Computed values

Q: What does DFT (r2SCAN) give for VGeSi [No. 43]?
A: The V/N is 13.5 Å³/atom.

Q: What does DFT (PBEsol) give for Gd2O2S [P-3m1] (on the lattice of Lu2O2S)?
A: The avg. NN distance rNN is 2.323 Å and the mean distance between the gadolinium site and the 4 closest atoms is 2.227 Å.

Task: estimate the DFT (PBEsol) result for rocksalt PbTe.
Answer: V/N 33.4 Å³/atom
Measurements on it find a volume of 33.61 Å³/atom (298 K, diffraction).

Q: What does SevenNet-l3i5 (machine-learned potential) give for LuGa2AlO6 [R3] (R3 order with 54% unlike pairs)?
A: The ΔHf is -2.53 eV atom⁻¹.

Task: estimate the DFT (PBEsol) result for La4FeCuO8 [No. 65].
Answer: a 5.616 Å, unit-cell parameter b 12.51 Å, cell length c 5.617 Å, crystallographic density Dx 6.758 g/cm^3, avg. NN distance rNN 2.166 Å and shortest center-to-vertex distance in the Fe coordination polyhedron 1.883 Å

Q: What does DFT (PBEsol) give for Co2NBr [P-4m2]?
A: The crystallographic density Dx is 6.457 g/cm^3, the avg. NN distance rNN is 1.959 Å, the a is 3.099 Å, the cell length c is 5.669 Å and the mean distance between the bromine site and the 4 closest atoms is 2.499 Å.

Task: estimate the DFT (PBE) result for In4Sb3N [No. 215].
Answer: crystallographic density Dx 5.799 g/cm^3, avg. NN distance rNN 2.497 Å, a 6.216 Å and mean distance between the antimony site and the 4 closest atoms 2.854 Å

Q: What does DFT (PBEsol) give for Pt3IrAl4 [No. 146] (-1% uniaxial deformation along [0001])?
A: The average transverse strain is 0.353 %.

Task: estimate the DFT (PBEsol) result for ordered Cd3P1.5As0.5 [No. 166] (remark: doubtful).
Answer: near-Fermi-level density of states (DOS, window half-width ≈ 0.2 eV) 0.142 states/eV per atom

Task: estimate the DFT (PBEsol) result for a 2D slab of Pd5AlI2 (in-plane uniaxial ε = +1.5%, ⊥ shortest lattice translation).
Answer: E_vac − EF 4.31 eV

Task: estimate the DFT (PBEsol) result for NaSrNbBiO6 [No. 216].
Answer: V/N 14.3 Å³/atom

Q: What does PBE+D3(BJ) give for CsCl-type CsAu?
A: The theoretical minimum direct band gap is 1.362 eV.

Q: What does DFT (PBEsol) give for rocksalt TaC?
A: The bulk modulus K is 346 GPa.
As measured, it has a bulk modulus of 330 GPa.

Q: What does DFT (PBE) give for trigonal K1.5Na0.5CrO4 (at p = 4.5 GPa)?
A: The theoretical minimum direct band gap is 2.921 eV.

Q: What does DFT (LDA) give for WGeSi [No. 8] (-4.5% uniaxial deformation along [010])?
A: The theoretical energy gap is 0.00 eV.

Task: estimate the DFT (PBE) result for PbSb2O6 [R-3m] (at 3 GPa) (remark: doubtful).
Answer: hole eff. mass (directional harmonic avg.) 6.695 mₑ

Task: estimate the DFT (PBEsol) result for MoFeIr2B2 [No. 31].
Answer: maximum first-shell Ir–neighbour separation r_max 2.275 Å

Task: estimate the RPBE result for TaN [No. 194].
Answer: near-Fermi-level density of states (DOS, window half-width ≈ 0.2 eV) 0.166 states/eV per atom and mean carrier speed at the Fermi energy 3.976 10⁵ m/s

Task: estimate the HSE06@PBE result for cotunnite (PbCl2) [Pnma] (+3.6% biaxial strain in the (010) plane, other dimensions held).
Answer: theoretical minimum direct band gap 4.942 eV
In the lab, PbCl2 (Pnma) shows a band gap of 4.86 eV (probably a direct gap, at an unstated temperature, from optical spectra, on microcrystals embedded in NaCl).

Q: What does DFT (PBE) give for ordered Ba0.5Sr0.5TiO3 [No. 225] (under +3.38% shear between [001] and [110])?
A: The avg. NN distance rNN is 2.153 Å, the shortest center-to-vertex distance in the O coordination polyhedron is 1.994 Å and the maximum first-shell O–neighbour separation r_max is 1.995 Å.

Q: What does DFT (PBE) give for SnGeSi2O8 [Pm]?
A: The V/N is 9.6 Å³/atom.

Task: estimate the mBJ result for KYF4 [No. 166] (remark: doubtful).
Answer: electron band mass 2.41 mₑ

Task: estimate the SevenNet-l3i5 (machine-learned potential) result for RuIrCuNi [No. 99].
Answer: V/N 13.0 Å³/atom

Q: What does TPSS give for La2ZnMo3O10 [No. 119]?
A: The magnetization M is 0.09 Bohr magnetons per atom.

Task: estimate the DFT (PBE) result for RuCoSnAl [No. 99] (biaxially strained by -2% in the (001) plane).
Answer: V/N 14.1 Å³/atom

Q: What does DFT (PBEsol) give for stannite Cu2ZnGeS4 [I-42m]?
A: The crystallographic density Dx is 4.512 g/cm^3, the avg. NN distance rNN is 2.263 Å, the a is 5.248 Å, the cell length c is 10.51 Å and the mean distance between the zinc site and the 4 closest atoms is 2.333 Å.
In experiments on Cu2ZnGeS4 (I-42m), the density is 4.354 g/cm³ (stannite, 300 K, X-ray) and a = 5.342, c = 10.513 Å (stannite, 300 K).

Q: What does DFT (PBEsol) give for Sn2Pd [No. 139] (in the Bi2Pd lattice)?
A: The near-Fermi-level density of states (DOS, window half-width ≈ 0.2 eV) is 0.505 states/eV per atom and the mean carrier speed at the Fermi energy is 7.683 10⁵ m/s.

Task: estimate the PET-MAD-S 1.6+D3(BJ) (machine-learned potential) result for Sb2Te3 [No. 166] (+3% equibiaxial strain in (0001), other strain components zero).
Answer: lowest Γ-point phonon frequency excluding acoustic modes (imaginary reported as negative) 49.23 1/cm

Q: What does hybrid DFT (HSE06) give for a 2D slab of GeSe2 (biaxial in-plane strain ε = +1.6%)?
A: The theoretical energy gap is 0.67 eV.

Q: What does PBE+D3 give for ordered HgSe0.2Te0.8 [No. 160]?
A: The ΔHf is -0.18 eV atom⁻¹.

Q: What does revPBE give for trirutile MgTa2O6 (at p = 16 GPa)?
A: The hole eff. mass (directional harmonic avg.) is 1.764 mₑ.

Task: estimate the DFT (PBEsol) result for Co3In2O2 [R-3m].
Answer: theoretical energy gap 0.00 eV